Computed values

Crystal; Symmetry; Case; experiment; Method; Remark; Result
Fe11O17; C2/c; -; -; r2SCAN+U; -; "largest atomic moment 3.89 μB; magnetisation 0.00 T; lead of parallel spins over the best other order -224 meV per magnetic atom"
trigonal BeN₂Zr; #156; -; -; r2SCANh; -; volume 11 Å³ per atom
Ni5Cu10C2; P-3m1; -; -; r²SCAN; -; "density 8.79 g/cm³; energy above competing phases 88 meV/atom; cohesive energy 4.47 eV/atom; states at Fermi level 0.43 per eV per atom"
monoclinic Al₂As₂TeZn; #9; -; -; r²SCAN; -; net moment 0.0 μB per atom
Ge2TeO6; P31m; -; -; HSE; -; calculated band gap 3.2 eV
trigonal Li₂S₂V; #164; element: V; -; r2SCAN+U+V; -; "mean U by linear response in r2SCAN 5.56 eV; mean V to the ligands by linear response in r2SCAN 0.42 eV"
rhombohedral As₂Ca₆Ga₂Se₅; #166; light: sun, lifetime: 1, gap: G0W0, bands: semilocal; -; AMSET (on r2SCAN's bands); -; "mobility of electrons in the cell 228.8 cm²/(V s); mobility of holes in the cell 11.2 cm²/(V s)"
monoclinic Nb₁₀O₂₃; #12; -; -; r²SCAN; -; energy of formation -2.9 eV per atom
KTl3In4Te8; P422; -; -; r2SCAN+rVV10; -; volume 33 Å³ per atom
monoclinic HZn₁₂Zr₄; #12; -; -; r²SCAN; -; net moment 0.0 μB per atom
orthorhombic IMoNbTe₃; #59; -; -; HSE; -; calculated band gap 1.1 eV
monoclinic Hf₃NTi; #12; -; -; r²SCAN; -; energy of formation -0.8 eV per atom
tetragonal AgAl₂CuS₄; #121; -; -; r2SCANh; -; energy of formation -0.9 eV per atom
tetragonal AsKMg; #129; (100) facet; -; r2SCAN+rVV10; about 0.4 eV less on a face of like energy; "semilocal ionisation energy 3.80 eV; semilocal electron affinity 1.73 eV"
skutterudite cobalt triarsenide; #204; -; volume = 17.26 Å³/atom (diffraction); r2SCAN+rVV10; -; volume 17 Å³ per atom
orthorhombic IrPS; #29; -; -; HSE; -; calculated band gap 2.5 eV